DFT results

TASK run on GeSiO4 (space group I41md), +1% uniaxial strain along [110] finished: calculated band gap = 5.00 eV
r²SCANh run on Zn3S2Te (space group P63mc) finished: calculated band gap = 1.31 eV
r²SCAN run on NbV3Ni8 (space group Immm), -0.5% biaxial strain in the (001) plane finished: calculated band gap = 0.00 eV
LDA run on BaSiCl5F (space group I4mm) finished: calculated band gap = 3.50 eV
HSE run on yttrium niobate (space group I41/amd) finished: calculated band gap = 5.69 eV [experiment: YNbO4 (monoclinic fergusonite, C2/c): band gap = 4.55 eV (powder, UV-vis diffuse reflectance)]
HSE run on SnGe2SiTe8 (space group P-4) (remark: doubtful: it relaxed to a cell whose proportions differ from the given one's by over 8%) finished: calculated band gap = 1.28 eV
mBJ run on AuMoFr2I6 (space group Fm-3m) finished: calculated band gap = 0.57 eV
HSE run on Rb2CaCl2I2 (space group I4/mmm), at 3 GPa finished: calculated band gap = 5.56 eV
GGA-PBEsol run on VLi2KO4 (space group I-42m) finished: calculated band gap = 3.79 eV
HSE run on ScTiRe4 (space group F-43m) finished: calculated band gap = 0.00 eV
LDA run on GaBiO3 (space group Pcca), +1.5% biaxial strain in the (010) plane finished: calculated band gap = 1.85 eV
HISS run on CuNiIrBa (space group R3m), +0.8% biaxial strain in the (0001) plane finished: calculated band gap = 0.00 eV
LDA run on MgGeN2 (space group R-3m) finished: calculated band gap = 2.38 eV [experiment: MgGeN2 (Pna21): band gap = 4.28 eV (film, optical transmittance)]
r²SCAN run on RuAsTe (space group P21/c) finished: calculated band gap = 0.32 eV
HSEsol run on RaSnCl6 (space group R-3) finished: calculated band gap = 3.88 eV
TASK run on Ga4SnSb2S (space group I-42m), on the lattice of Ga4SnSb2Se finished: calculated band gap = 0.47 eV
LDA run on PtSnTiSe6 (space group P3m1) finished: calculated band gap = 0.00 eV
r²SCAN run on BiIn2SbSe4Te2 (space group Cm) finished: calculated band gap = 0.36 eV
DD-RSH-CAM run on Zn6SeO5 (space group P31m) finished: calculated band gap = 3.21 eV
MS2 run on PdPtTiY (space group F-43m) finished: calculated band gap = 0.00 eV
HSE run on ZnNiAgSr (space group R3m), on the lattice of SrIrNiZn finished: calculated band gap = 0.00 eV
DSH run on KCsSe (space group P4/nmm), on the lattice of CsKS finished: calculated band gap = 4.28 eV
r²SCAN run on NiCo2FeB2 (space group Fmm2) finished: calculated band gap = 0.00 eV
PBEsol0 run on GeSiC2 (space group R3m), +3.6% shear strain between [1-100] and [0001] finished: calculated band gap = 1.42 eV